Simulation summary

r²SCAN run on La4Rh3Pd (space group Pmm2) finished: volume = 24.0 Å³ per atom
r²SCAN run on Mg2PdZn5 (space group I4/mmm) finished: volume = 15.2 Å³ per atom
r²SCAN run on CeHPtSb (space group P3m1) finished: volume = 18.9 Å³ per atom
r²SCAN run on TiPt9Cu2 (space group P4/mmm) finished: volume = 14.6 Å³ per atom
r²SCAN run on La8RuRh2Pt (space group P2/m) finished: volume = 33.3 Å³ per atom
r²SCAN run on Ga2O3 (gallium(III) oxide) (space group P6_3/mmc) finished: volume = 10.2 Å³ per atom [expt.: Ga2O3 (C2/m): volume 10.44 Å³/atom (273 K, diffraction)]
r²SCAN run on BaF6HgZn (space group P312) finished: volume = 17.3 Å³ per atom
r²SCAN run on ordered Ba0.5Sr0.5Pd (space group Pmc2_1) finished: volume = 28.9 Å³ per atom
r²SCAN+rVV10 run on Ca3GaSb3 (space group Pnma) finished: volume = 29.1 Å³ per atom
r²SCAN+rVV10 run on BrHg2Tl (space group Cmcm) finished: volume = 29.7 Å³ per atom
r²SCAN run on F6InK3 (space group P2_1/c) finished: volume = 17.6 Å³ per atom [expt.: F6InK3 (Fd-3): volume 17.36 Å³/atom (diffraction)]
r²SCAN run on CdF6InNa (space group P4_2nm) finished: volume = 14.6 Å³ per atom